First-principles data

Compound, Space group, System, Theory, Remark, Result, measured
Ba2ZrFeO6, Fm-3m, -, r2SCAN, -, net magnetic moment 0.40 μB/atom, -
GaAlPSb, "Pmm2, No. 25", -, PBEsol, -, lowest optical phonon at the zone centre (negative if imaginary) 72.76 cm⁻¹, -
Ta3CN2, "Amm2, No. 38", -, PBEsol, -, density of states within about 0.4 eV of the Fermi level 0.401 states/eV per atom; energy relative to the Imm2 order with 50% unlike pairs 13.51 meV/atom, -
PtPI, -, "sheet, +2% biaxial strain in its plane", r2SCAN, doubtful, ionization energy 4.60 eV, -
LiPbN, "P4_2/mmc, No. 131", at 4.5 GPa, PBE, -, density of states within about 0.2 eV of the Fermi level 0.242 states/eV per atom, -
ScInAl2N4, "I-4, No. 82", -, PET-OMAD-S (machine-learned potential), -, volume 12.5 Å³/atom, -
CoNi3Si8, "Cmmm, No. 65", -, LAK, -, density of states within about 0.4 eV of the Fermi level 0.149 states/eV per atom, -
ScGaAlN3, "P3m1, No. 156", -, PET-OMAD-S+D3(BJ) (machine-learned potential), -, formation energy -1.29 eV/atom, -
CdIn2Se4, "Aem2, No. 39", -, PBE, -, density 5.130 g/cm³; mean distance to the nearest neighbour 2.624 Å; lattice constant a 8.501 Å; lattice constant b 8.476 Å; lattice constant c 11.82 Å, "CdIn2Se4 (tetragonal pseudocubic, P-42m): density 5.54 g/cm³"
SnTiS4, P-3m1, -, AM05, doubtful: the gap is so narrow that the bands may be inverted, mean electron effective mass 0.63 m_e, -
Zr2VRu3Si3, "Amm2, No. 38", +2% biaxial (001) strain at constant perpendicular cell length, SevenNet-0 (machine-learned potential), -, "energy relative to the unstrained cell 13.58 meV/atom; mean in-plane stress, positive in tension 6.797 GPa", -
YLuSe2F2, "R-3m, No. 166", under biaxial strain of +0.8% in the (0001) plane, HSE06@PBE, -, computed band gap 2.87 eV, -
LiIrGa2, "Fm-3m, No. 225", under biaxial strain of -3% in the (001) plane, SevenNet-0 (machine-learned potential), -, "energy relative to the unstrained cell -1.289 meV/atom; mean in-plane stress, positive in tension 0.482 GPa", -
YbReMnSb2, "P3m1, No. 156", uniaxially strained by -1.5% along [0001], PBE, -, volume 23.1 Å³/atom, -
L12 PdAu3, "Pm-3m, No. 221", -, PET-OMat-S (machine-learned potential), -, volume 17.2 Å³/atom, -
Re2O4Cl5, "P1, No. 1", -, r2SCAN+rVV10, -, lattice constant a 5.539 Å; lattice constant b 5.926 Å; lattice constant c 7.726 Å; density 4.348 g/cm³; mean distance to the nearest neighbour 1.960 Å; shortest distance from Cl to its first shell of neighbours 2.195 Å, "a = 5.78, b = 6.02 Å (crystal structure determination, on the paper's own axes)"
KLiNb2O6, R32, at 8 GPa, PBEsol, -, mean electron effective mass 0.50 m_e, -
MgI2O6, "P3, No. 143", under biaxial strain of +0.8% in the (0001) plane, PBE+D3(BJ), -, volume 14.2 Å³/atom, -
TiSi2O6, "C222, No. 21", under biaxial strain of +2% in the (001) plane, PET-OMat-S+D3(BJ) (machine-learned potential), -, "energy relative to the unstrained cell 4.035 meV/atom; mean in-plane stress, positive in tension 2.091 GPa", -
CoPd2NiGe4, "Pm, No. 6", under biaxial strain of -0.5% in the (001) plane, r2SCAN+rVV10, -, computed band gap 0.00 eV, -
Pd2LiBi, "Fm-3m, No. 225", -, PET-OMAD-S (machine-learned potential), -, shear modulus (Hill average) 13.89 GPa; Young's modulus (Hill average) 39.79 GPa; elastic constant C11 102.0 GPa; elastic constant C12 96.67 GPa; elastic constant C44 34.62 GPa; Poisson's ratio (Hill average) 0.433, -
alpha-alane (AlH3), -, -, LDA, -, computed smallest direct gap 2.366 eV, "optical gap 3.72 eV (powder, UV-vis diffuse reflectance absorption edge)"
GeBi2Te4, "R3m, No. 160", -, LDA, -, formation energy -0.15 eV/atom, "GeBi2Te4 (alloy, R-3m): formation enthalpy -114 kJ/mol (quantitative DTA)"
Ga4Sb3Bi, "P-43m, No. 215", under biaxial strain of +2.4% in the (001) plane, PBEsol, -, density of states within about 0.2 eV of the Fermi level 0.034 states/eV per atom, -